{"compound": "intermetallic CaMgZn₂Ga", "space_group": "I-4m2", "method": "PET-MAD-S 1.6 (machine-learned potential)", "GH [GPa]": 22.48, "Hill Young's modulus EH [GPa]": 59.26, "elastic tensor component C11 [GPa]": 67.07, "elastic tensor component C12 [GPa]": 48.55, "elastic tensor component C13 [GPa]": 44.41, "elastic tensor component C33 [GPa]": 80.78}
{"compound": "osmium tetroxide", "space_group": "I-42m", "method": "r2SCAN+rVV10+SOC", "volume [A^3/atom]": 15, "measured": "OsO4 (C2): volume = 16.43 Å³/atom (diffraction)"}
{"compound": "Si₅C", "space_group": "P3m1", "system": "cell parameters taken from Ge₅C", "method": "LDA", "frequency of the lowest Γ-point optical mode (negative values denote imaginary frequencies) [cm^-1]": 114.8}
{"compound": "BaCuZn2Ga", "space_group": "Imm2", "method": "MACE-MPA-0 (machine-learned potential)", "ΔEf [eV/atom]": -0.2}
{"compound": "WSi₂C₃", "space_group": "Imm2", "method": "vdW-DF2", "density of states within about 0.2 eV of the Fermi energy [states/eV per atom]": 0.487}
{"compound": "AgHS", "space_group": "Aem2", "system": "-1.5% biaxial strain in the (100) plane", "method": "HSE06+D3", "calculated min. direct gap [eV]": 3.543, "elastic strain energy [meV per atom]": 0.255, "mean in-plane stress σ∥ (positive = tensile) [GPa]": -0.205}
{"compound": "BaTiNb₂O₈ (barium titanium niobium oxide)", "space_group": "P-3m1", "system": "uniaxially strained by -1.5% along [11-20]", "method": "rev-vdW-DF2", "calculated min. direct gap [eV]": 2.844}
{"compound": "intermetallic NiRhPt₄Al₆", "space_group": "I4/mmm", "method": "BEEF-vdW", "ΔEf [eV/atom]": -0.9}
{"compound": "germanium dioxide", "space_group": "Pa-3", "method": "MACE-MPA-0 (machine-learned potential)", "volume [A^3/atom]": 9, "measured": "GeO2 (P42/mnm): volume = 9.26 Å³/atom (diffraction)"}
{"compound": "MgTl₂SiTe₄", "space_group": "I-42m", "system": "+3% strain along [100], no Poisson relaxation", "method": "PBEsol", "elastic strain energy [meV per atom]": 2.971, "stress along the uniaxial loading direction (positive for tension) [GPa]": 1.007}
{"compound": "CaSc2ZrO6", "space_group": "R-3", "method": "BLYP", "ΔEf [eV/atom]": -3.6}
{"compound": "zinc blende cadmium oxide", "system": "at 6 GPa", "method": "optB88-vdW", "volume [A^3/atom]": 16, "measured": "CdO (Fm-3m) at ambient pressure: volume = 12.95 Å³/atom (diffraction)"}
{"compound": "Ga₂InB₂P₅", "space_group": "Cm", "method": "LDA", "volume [A^3/atom]": 17}
{"compound": "ZrRuPdGa", "space_group": "F-43m", "method": "PET-OMat-S (machine-learned potential)", "remark": "without LO-TO splitting", "top zone-centre optical mode [cm^-1]": 191}
{"compound": "Hf2ZrPd3Zn6", "space_group": "Imm2", "method": "PET-MAD-S 1.6 (machine-learned potential)", "volume [A^3/atom]": 16}
{"compound": "Zr₃SSe₅", "space_group": "P3m1", "method": "GW (G0W0@HSE06)", "calculated band gap [eV]": 1.3}